{"formula": "hexagonal MnBi", "sg": "P6_3/mmc, no. 194", "case": "Sb incorporated on the Bi sublattice (SbBi), 25% Sb-doped", "xc": "r²SCAN", "net spin moment of the cell [μB]": 15.53, "largest spin moment on one atom [μB]": 4.015}
{"formula": "MoSeS", "sg": "P-3m1", "xc": "PBE0@PBE", "calculated widest gap near the Fermi level [eV]": 1.816, "calculated gap between filled and empty levels [eV]": 1.816, "measured": "MoSeS (P3m1): optical gap = 1.68 eV (film, 1 layer, photoluminescence)"}
{"formula": "(010)-oriented oP10-CrB4 surface", "case": "8.2 Å thick layer", "xc": "r²SCAN", "work function [eV]": 5.97}
{"formula": "chalcopyrite CdSnP2", "xc": "r²SCAN", "highest zone-centre vibration of the computed cell [cm⁻¹]": 345.1}
{"formula": "monoclinic Ga6NP2As3", "sg": "Cm, no. 8", "case": "neutral P-on-As antisite (PAs) (site 1 of 3), 36 atoms per supercell, pure elements as reference", "xc": "PET-OMAD-S (machine-learned potential)", "defect formation energy [eV]": -0.26}
{"formula": "Al4P3N", "sg": "P-43m", "case": "C substituting for P, 1 in 12", "xc": "GGA-PBE", "lattice constant a [Å]": 5.156, "mean distance from the doped site to its 4 nearest neighbours [Å]": 1.989, "change in volume per atom [%]": -3.334}
{"formula": "monoclinic PdPtTe2", "sg": "P2_1/m, no. 11", "xc": "GGA-PBE", "density of states within about 0.2 eV of the Fermi level [states/eV per atom]": 0.517}
{"formula": "B2 ScCu", "sg": "Pm-3m", "case": "(110) surface, 9.2 Å film", "xc": "optB86b-vdW", "work function [eV]": 3.72}
{"formula": "ordered WTe0.25S1.75", "case": "two-dimensional (2D) nanosheet", "xc": "GGA-PBEsol", "mean distance to the nearest neighbour [Å]": 2.432, "height between the outermost atoms [Å]": 3.500, "lattice constant a [Å]": 6.339, "lattice constant b [Å]": 11.53, "mean distance from Te to its 3 nearest neighbours [Å]": 2.769, "mean distance from S to its 3 nearest neighbours [Å]": 2.431}
{"formula": "rhombohedral BaCeO2F2", "sg": "R3m, no. 160", "xc": "PBE+U", "remark": "doubtful", "hole mass (harmonic mean over directions) [m_e]": 6.830}
{"formula": "monoclinic Mg2CdZn3O6", "sg": "Pm, no. 6", "xc": "PBE+D3(BJ)", "remark": "doubtful: it includes the strain energy of another functional's geometry", "energy of mixing from MgZnO2 and CdZnO2 in the Pm structure [meV/atom]": 23.85}
{"formula": "tetragonal Li2PbGeS4", "sg": "I-42m, no. 121", "case": "Al incorporated on the Ge sublattice (AlGe), on 1 of 4 sublattice sites", "xc": "PET-MAD-S 1.6 (machine-learned potential)", "substitution energy [eV]": -1.40}
{"formula": "tetragonal HfTeF2", "sg": "P4/mmm, no. 123", "xc": "GGA-PBEsol", "volume [Å³ per atom]": 23.0}
{"formula": "NaMgF3", "sg": "Pnma", "xc": "HSE06@PBE", "calculated smallest direct gap [eV]": 9.423}
{"formula": "tetragonal Co2FeAl", "sg": "P4/mmm, no. 123", "xc": "SCAN", "density of states within about 0.4 eV of the Fermi level [states/eV per atom]": 0.297, "spin polarisation near the Fermi level [%]": 16.03, "largest spin moment on one atom [μB]": 2.955, "measured": "CoFe0.5Al0.5 (Pm-3m): ordered moment = 2.68 μB (film, 10 nm, for Fe, 300 K, XMCD sum rules)"}
{"formula": "hexagonal Zr6VTe2", "sg": "P-62m, no. 189", "xc": "r²SCAN+rVV10", "calculated band gap [eV]": 0.00}